Computed values

crystal  space group  theory  remark  highest zone-center phonon [cm-1]  observed
Sc2O3  No. 148  GGA-PBEsol  without LO-TO splitting  647  Sc2O3 (Ia-3): highest zone-centre phonon 669 cm⁻¹ (powder, Raman)